{"compound": "Na2HgSnSSe3", "space_group": "Cm", "method": "GGA-PBEsol", "incompressibility [GPa]": 27}
{"compound": "orthorhombic HfMo2VO8", "space_group": "C222", "method": "r²SCAN", "remark": "not the ground state", "ρ [g/cm^3]": 6.013, "⟨dNN⟩ [angstrom]": 1.977, "a [angstrom]": 5.479, "lattice parameter b [angstrom]": 10.06, "c lattice constant [angstrom]": 5.506, "⟨dNN⟩ (Mo site, 6-fold coordination) [angstrom]": 2.012}
{"compound": "rhombohedral FrCrS2", "space_group": "R-3m", "method": "r²SCAN", "elastic-constant Debye temperature TD [K]": 283.9}
{"compound": "rhombohedral Ga2Al2BAs5", "space_group": "R3m", "system": "-3.6% uniaxial strain along [0001], other dimensions held", "method": "HSE", "theoretical lowest direct bandgap [eV]": 0.938, "E_strained − E_unstrained [meV atom⁻¹]": 16.14, "stress along the uniaxial loading direction (positive for tension) [GPa]": -6.981}
{"compound": "orthorhombic CS2", "space_group": "Cmce", "method": "HSE06+D3", "remark": "doubtful: two programs disagree under rVV10", "c lattice constant [angstrom]": 9.629, "observed": "a = 6.344, b = 5.524, c = 8.997 Å (single crystal, 143 K, single-crystal X-ray diffraction, on the paper's own axes)"}
{"compound": "tetragonal CrN", "space_group": "I4/mmm", "method": "HSE", "remark": "doubtful", "theoretical electronic band gap [eV]": 1.1}
{"compound": "triclinic PtS2Cl6", "space_group": "P-1", "system": "at 1 GPa", "method": "rev-vdW-DF2", "theoretical lowest direct bandgap [eV]": 1.606}
{"compound": "monoclinic Li2Ga2SiS6", "space_group": "Cc", "system": "on the lattice of Li2In2SiS6", "method": "r²SCAN", "incompressibility [GPa]": 25}
{"compound": "tetragonal Pb3Ge2Sn", "space_group": "I-4m2", "system": "-2.25% biaxial strain in the (001) plane, other dimensions held", "method": "GGA-PBEsol", "N(E) within ~0.2 eV of EF [states/eV per atom]": 0.245, "E_strained − E_unstrained [meV atom⁻¹]": 10.32, "average in-plane stress (tensile positive) [GPa]": -2.169}
{"compound": "trigonal PdAu3Ga6", "space_group": "P3m1", "system": "on the lattice of PdAu3Sn6", "method": "r²SCAN-L", "N(E) within ~0.2 eV of EF [states/eV per atom]": 0.482}
{"compound": "cubic Sr3NiO", "space_group": "Pm-3m", "method": "vdW-DF2", "heat of formation [eV per atom]": -1.2}
{"compound": "triclinic C14H12O8S4", "space_group": "P-1", "system": "+1% uniaxial strain along [001], other dimensions held", "method": "DD-r²SCANH", "theoretical electronic band gap [eV]": 2.8}
{"compound": "Co2RuNi2Al5", "space_group": "P4mm", "method": "LDA", "N(E) within ~0.2 eV of EF [states/eV per atom]": 0.499, "spin polarization ratio near the Fermi energy [%]": 2.24, "highest spin moment of any atom [μB]": 0.176}
{"compound": "rhombohedral Pb3Nb2O8", "space_group": "R-3m", "method": "HSE", "theoretical electronic band gap [eV]": 4.1, "observed": "Pb3Nb2O8 (phase not stated): band gap = 2.72 eV"}
{"compound": "orthorhombic GeSiC3", "space_group": "Imm2", "system": "at 7.5 GPa", "method": "r²SCAN", "maximum distance from Si to its first-shell neighbors [angstrom]": 1.891, "volumetric strain [%]": -3.195}
{"compound": "Sr2Ca2SiGe", "space_group": "Imma", "system": "+1.5% biaxial strain in the (001) plane", "method": "GGA-PBEsol", "V/N [Å³ per atom]": 31}
{"compound": "trigonal In2Ga3Al3Sb8", "space_group": "P3m1", "method": "PET-OMat-S (machine-learned potential)", "lowest zone-center optical phonon frequency (negative if imaginary) [cm^-1]": 19.69}
{"compound": "hexagonal Sc4C2SbAs", "space_group": "P-6m2", "system": "+1% biaxial strain in the (11-20) plane", "method": "LDA", "N(E) within ~0.2 eV of EF [states/eV per atom]": 0.310}
{"compound": "rhombohedral HfSn3S7Se", "space_group": "R3m", "system": "-0.8% biaxial strain in the (0001) plane", "method": "M06-2X", "theoretical lowest direct bandgap [eV]": 4.077}
{"compound": "tetragonal Zr2FeRh", "space_group": "P4/mmm", "method": "GGA-PBEsol", "heat of formation [eV per atom]": -0.5}
{"compound": "monoclinic AcLaTl2Te3Se", "space_group": "C2/m", "system": "+1% biaxial strain in the (001) plane", "method": "PBE0", "theoretical electronic band gap [eV]": 2.5}
{"compound": "monoclinic W2VSe6", "space_group": "C2/m", "method": "rev-vdW-DF2", "N(E) within ~0.2 eV of EF [states/eV per atom]": 0.461, "spin polarization ratio near the Fermi energy [%]": 46.57, "highest spin moment of any atom [μB]": 0.645}
{"compound": "CdAl2Te4", "space_group": "P-42m", "system": "on the lattice of ZnAl2Te4", "method": "HSE", "theoretical electronic band gap [eV]": 2.2}
{"compound": "PdCo2Pt5Ni2", "space_group": "P2/m", "method": "vdW-DF2", "magnetization M [Bohr magnetons per atom]": 0.7}
{"compound": "orthorhombic AlMoIrRh", "space_group": "Pmmm", "method": "LDA", "heat of formation [eV per atom]": -0.3}
{"compound": "tetragonal Sc3Cu4", "space_group": "I4/mmm", "system": "-0.8% biaxial strain in the (001) plane", "method": "HSE", "theoretical electronic band gap [eV]": 0.0}
{"compound": "orthorhombic MgLi4P2", "space_group": "Cmmm", "method": "vdW-DF3-opt1", "N(E) within ~0.2 eV of EF [states/eV per atom]": 0.237}
{"compound": "tetragonal Fe7Pt2Co5", "space_group": "P4/mmm", "method": "SevenNet-0 (machine-learned potential)", "V/N [Å³ per atom]": 12}
{"compound": "cubic Pb2AlNbO6", "space_group": "Fm-3m", "method": "WC", "theoretical lowest direct bandgap [eV]": 2.618}
{"compound": "trigonal AsSeBr", "space_group": "P3m1", "method": "rev-vdW-DF2", "heat of formation [eV per atom]": -0.4}
{"compound": "hexagonal BiTiO3", "space_group": "P63/mmc", "system": "on the lattice of GdTiO3", "method": "GGA-PBEsol", "optical reflectivity at a wavelength of 589 nm [%]": 10.21, "refractive index at a wavelength of 589 nm": 1.334, "optical constant k at λ = 589 nm": 0.704, "refractive index at a wavelength of 193 nm": 2.114, "optical constant k at λ = 193 nm": 1.716}
{"compound": "hexagonal Hf3Ti3CoSb2", "space_group": "P-62m", "method": "r²SCAN", "N(E) within ~0.2 eV of EF [states/eV per atom]": 0.674, "isotropic shear modulus μ (Hill approximation) [GPa]": 71.83, "VRH-averaged elastic modulus E [GPa]": 182.1, "elastic tensor component C11 [GPa]": 234.1, "elastic tensor component C12 [GPa]": 104.9, "elastic tensor component C13 [GPa]": 75.96}